First-principles data

## SiC (#164)
r²SCAN results
binding energy of a hydrogen-like donor: 77.4 meV
orbital radius of a hydrogen-like donor: 9.5 Å
static permittivity that screens a point charge: 9.7

## C6O11S (#7)
r²SCAN+rVV10 results
bulk modulus: 10 GPa

## Al2MgCaLi2N4 (#2)
HSE results
computed least direct gap: 4.33 eV

## Ga2CoMg (#62), (101) face, no spin
r²SCAN results
work function: 3.44 eV

## LiTi2SiO2 (P63/mmc), (10-10) surface
r²SCAN results
surface energy: 1.22 J/m²

## LaAl(BO3)2 (R-3)
r²SCAN results
shear modulus: 62 GPa
Young's modulus: 164 GPa

## RhTlO3 (#62)
r²SCAN results
net magnetic moment: 0.00 μB per atom

## ZnCd2MgTe4 (#121)
r²SCAN+rVV10 results
net magnetic moment: 0.00 μB per atom

## AuZn4LiSi4F30 (#2), (1-20) face
r²SCAN+rVV10 results
semilocal ionisation energy: 10.23 eV
semilocal electron affinity: 8.87 eV

## VZr2CrN4 (#166)
r²SCAN results
density: 6.69 g/cm³
energy above competing phases: 79 meV/atom
cohesive energy: 6.29 eV/atom
states at Fermi level: 0.15 per eV per atom

## V12Ag11IF72 (#8), no spin
r²SCAN results
formation energy: -2.53 eV per atom

## InZr3C (#221)
r²SCAN results
mean surface energy of the equilibrium shape: 1.88 J/m²
share of the equilibrium shape on its main form of face: 56 %
flatness of the equilibrium shape: 1
elongation of the equilibrium shape: 1
sphericity of the equilibrium shape: 0.94
formation energy of a 5 nm particle: -0.360 eV per atom

## CdZnTe2 (Pna21)
r²SCAN+rVV10 results
density: 5.76 g/cm³
energy above competing phases: 7 meV/atom
cohesive energy: 2.52 eV/atom

## AlKSi2S6 (#140)
r²SCAN+rVV10 results
shear modulus: 13 GPa
Young's modulus: 33 GPa

## CdAs2 (#98)
HSE results
volume: 25.5 Å³ per atom

## Al2CuO4H (#166), (0001) face
r²SCAN+U results
remark: may be polar
surface energy: 3.09 J/m²

## LiGeBO4 (I-4)
r²SCAN results
formation energy: -2.26 eV per atom

## GaHgF5 (#15), (010) face
r²SCAN+rVV10 results
surface energy: 0.56 J/m²

## Ni2Ti2Hf (#12), (112) face, no spin
r²SCAN results
work function: 4.02 eV

## AsO2 (Pnma)
QSGW with the vertex results
band gap by QSGW with the vertex: 7.36 eV
least direct gap by QSGW with the vertex: 7.54 eV

## NbAs (#109), (114) face
r²SCAN+rVV10 results
surface energy: 2.39 J/m²

## AlAs (Pbam)
HSE results
computed least direct gap: 2.35 eV
expt.: AlAs (F-43m): smallest direct gap 3.1 eV

## SrBa4Ge3 (#140), (112) face
GGA-PBEsol results
work function: 2.04 eV

## W6Zn20ON24Te (#143), neutral vacancy on the Zn sublattice
r²SCAN results
change of the net moment by a vacancy: 0.00 μB

## BeAg24Sr7F48 (#1)
r²SCAN results
remark: the magnetic order is undecided
largest atomic moment: 0.52 μB
magnetisation: 0.06 T
lead of parallel spins over the best other order: -1 meV per magnetic atom

## Al5Cd2LiTe10 (#5)
r²SCAN+rVV10 results
volume: 31.5 Å³ per atom

## FeRuIrGe (P21/m), (010) surface
r²SCAN results
work function: 4.90 eV

## Bi3Li8Rb4 (#164)
r²SCAN+rVV10 results
density: 3.21 g/cm³
energy above competing phases: 23 meV/atom
cohesive energy: 2.06 eV/atom
states at Fermi level: 0.20 per eV per atom

## Ga2ZnGeN4 (#111)
r²SCAN results
computed band gap: 1.73 eV
expt.: Ga2ZnGeN4 (alloy, P63mc): band gap 3.02 eV

## W2Tl6TeO18 (#4)
r²SCAN+rVV10 results
volume: 13.2 Å³ per atom

## Ta4Bi11AgO28 (#1)
HSE results
volume: 14.9 Å³ per atom

## TmSr2SbO6 (#14)
r²SCAN results
remark: 4f moments left out
net magnetic moment: 0.00 μB per atom